With PET-MAD-S 1.6 (machine-learned potential), we obtain for PbTiS$_3$ (space group Pm$\bar{3}$m) a cell volume per atom of 22 Å³ per atom.
Calculations on CdHg3S4 (space group P-43m) (-1.5% biaxial strain in the (110) plane) with TM (remark: doubtful: the gap is so narrow that the bands may be crossed or inverted) yield a theoretical minimum vertical band gap of 0.133 eV.
With DFT (PBEsol), we obtain for CoFe (space group C2/m) a min. Co–1NN distance of 2.380 Å and a largest Co–ligand distance in the first coordination shell of 2.430 Å.
With optPBE-vdW, we obtain for Rh2CoSe6 (space group C2/m) (remark: doubtful: it includes the strain energy of another functional's geometry) a formation energy per atom of -0.3 eV atom⁻¹.
Calculations on TlYbBr$_3$ (space group Pm$\bar{3}$m) with DFT (PBEsol) yield a K$_0$ of 27 GPa.
With WC, we obtain for LaPtGaN (space group P4/nmm) a theoretical electronic band gap of 0.0 eV.
Calculations on CaGa$_2$Po$_4$ (space group I422) with PET-MAD-S 1.6 (machine-learned potential) yield a K$_0$ of 27 GPa.
Calculations on ScNiGe (space group Pnma) with DFT (PBE) yield a largest on-site spin moment of 0.000 μB.
With PET-OMat-S (machine-learned potential), we obtain for MnWCo$_3$ (space group Cc) a K$_0$ of 186 GPa.
In experiments on unstrained C3H5N3O8 (Cmc21), the volume is 10.48 Å³/atom (293 K, diffraction). Calculations on C$_3$H$_5$N$_3$O$_8$ (space group Cmc2$_1$) ((001) in-plane biaxial strain of -0.5%) with r2SCAN+rVV10 yield a cell volume per atom of 10 Å³ per atom.
With PBEsol+SOC, we obtain for YbMn$_2$Ge$_2$ (space group I4/mmm) (remark: not the ground state; 4f moments left out) a net magnetic moment μ of 0.8 μB per atom.
With PET-OMat-S (machine-learned potential), we obtain for TiWMoCo$_5$ (space group Amm2) a formation energy per atom of -0.1 eV atom⁻¹.
Calculations on FePd$_4$Ni$_4$ (space group I4/mmm) with r2SCAN meta-GGA yield a unit-cell parameter a of 7.982 Å, a lattice parameter c of 3.633 Å, a mass per unit volume of 10.28 g/cc, an average nearest-neighbor distance of 2.549 Å, a min. Ni–1NN distance of 2.476 Å and a largest Ni–ligand distance in the first coordination shell of 2.753 Å.
Calculations on Ti$_3$V$_3$MoCo (space group R$\bar{3}$) with MACE-MPA-0 (machine-learned potential) yield a cell volume per atom of 14 Å³ per atom.
With PET-OMat-S (machine-learned potential), we obtain for CuCr$_4$AlSe$_8$ (space group F$\bar{4}$3m) (under uniaxial strain of +1% in the [110] direction) an E$_{strain}$ of 0.591 meV atom⁻¹ and a uniaxial stress σ (positive in tension) of 0.859 GPa.
With PET-OMat-S (machine-learned potential), we obtain for Rh2Co (space group C2/m) a formation energy per atom of 0.0 eV atom⁻¹.